DFT results

ZrHf2Se6, 2D form / DFT-PBE / ionization potential: 5.48 eV
HgCd2Cl6, 2D form / DFT-PBEsol / ionization potential: 7.75 eV
2H-MoTe2 (P63/mmc, No. 194), 2D form, 1-layer-thick film / DFT (LDA) / ionization potential: 5.15 eV [experimental value: MoTe2 (P63/mmc): ionisation energy 4.9 eV ((0001) face, photoemission)]
InBNP (P3m1), (11-20) surface, 10.1 Å film / DFT-PBE / ionization potential: 4.60 eV
scheelite-type ZrSiO4 (001) surface, 10.5 Å thick film / DFT-PBE / ionization potential: 7.52 eV
2H-WSSe, 2D form, thickness of 2 layers / MS2 (remark: doubtful) / ionization potential: 4.45 eV
Sc4SeTeS4, 2D form / DFT (r2SCAN) (remark: doubtful) / ionization potential: 5.80 eV
tetradymite-type Sb2SeTe2 (R-3m), sheet, 1 layer / rSCAN / ionization potential: 5.07 eV
Ga2TeSe (P3m1), sheet, 2 layers / DFT (r2SCAN) / ionization potential: 5.19 eV
orthorhombic MgGeN2 (Pna21), (010) surface, 6.7 Å film / DFT-PBE / ionization potential: 5.42 eV
BaSeO3 (010) surface (P21/m, No. 11), 8.5 Å thick film / DFT-PBEsol / ionization potential: 6.01 eV
LiMgP (10-10) surface (P-62m, No. 189), 5.7 Å thick film / DFT-PBEsol / ionization potential: 3.94 eV
m-ZrO2 (001) surface, 10.4 Å thick film / DFT-PBE / ionization potential: 6.99 eV
Zr4N4Cl3I, 2D form / HSE06@PBE (remark: doubtful) / ionization potential: 7.24 eV
Bi2O2Te (101) surface (I4/mmm, No. 139), 7.6 Å thick film / PBE+D3(BJ) / ionization potential: 4.26 eV
LuF3 (P-3m1), (10-10) surface, 6.7 Å film / HSE06@PBE / ionization potential: 11.23 eV
2H-SiGe (10-10) surface, 3.4 Å film with H-terminated surfaces / DFT-PBE / ionization potential: 4.91 eV
1T-HfS2, 2D form, thickness of 2 layers / HSE06@PBE / ionization potential: 6.92 eV
2H ε-GaSe, 2D form, thickness of 2 layers / HSE06@PBE / ionization potential: 5.83 eV [experimental value: GaSe (P-6m2): ionisation energy 5.4 eV (ultraviolet photoemission in ultrahigh vacuum)]
HfPbS3 (010) surface (Pnma, No. 62), 5.7 Å thick film / DFT-PBEsol / ionization potential: 5.82 eV
As2S3, neutral point defect V_S (site 1 of 2) in a sheet, 30 atoms per supercell / DFT-PBE / ionization potential: 5.21 eV
SnSi2 (010) surface (Imm2, No. 44), 6.1 Å film with H-terminated surfaces / HSE06@PBE / ionization potential: 5.14 eV
alpha-Sn (111) surface, 11.3 Å film with H-terminated surfaces / DFT-PBEsol / ionization potential: 4.56 eV
CsCNS (100) surface (Pnma, No. 62), 4.1 Å thick film / DFT-PBE / ionization potential: 5.71 eV